Calculated properties

double perovskite Cs2NaFeCl6 in Fm-3m by revTPSS => ΔHf -1.55 eV/atom
CsCl-type cesium auride in Pm-3m, #221 by PBE => ΔHf -0.32 eV/atom
TlPbI3 in Cmcm by LDA => ΔHf -0.57 eV/atom
vacancy-ordered double perovskite cesium tellurium iodide by revTPSS => ΔHf -0.87 eV/atom
L21 Pd2TiSn by PBE => ΔHf -0.59 eV/atom
monoclinic TeCl4 (tellurium tetrachloride) in C2/c, #15 by optB86b-vdW => ΔHf -0.79 eV/atom; vs expt.: formation enthalpy = -326.4 kJ/mol (298 K)
ilmenite-type cobalt titanate by r2SCAN+D3 => ΔHf -2.48 eV/atom; vs expt.: formation enthalpy = -1208 kJ/mol (298 K, Kubaschewski's thermochemical tables)
tetragonal Ru2Ge3 by BEEF-vdW => ΔHf -0.29 eV/atom
AlB2-type zirconium diboride by r2SCAN0 => ΔHf -1.14 eV/atom; vs expt.: formation enthalpy = -323 kJ/mol (298 K)
Zn2Te3O8 in C2/c by BLYP (remark: it relaxed far from the starting structure) => ΔHf -1.15 eV/atom; vs expt.: formation enthalpy = -1722 kJ/mol (powder, 298.15 K, acid-solution calorimetry in 5 N HCl)
MnP-type rhodium germanide by PBE => ΔHf -0.53 eV/atom; vs expt.: formation enthalpy = -110 kJ/mol, or -0.59 eV per atom (by direct synthesis calorimetry)
GaV4S8 in F-43m by r2SCAN+D4 => ΔHf -1.16 eV/atom
CeNi2Al3 in P6/mmm by vdW-DF-cx => ΔHf -0.58 eV/atom
Ti2InC in P63/mmc by r²SCAN => ΔHf -0.79 eV/atom
cubic pyrochlore silver antimonate by optB88-vdW => ΔHf -1.10 eV/atom
orthorhombic rubidium antimonide RbSb in P212121, #19 by vdW-DF2 => ΔHf -0.52 eV/atom; vs expt.: formation enthalpy = -100 kJ/mol (298.15 K, National Bureau of Standards selected value)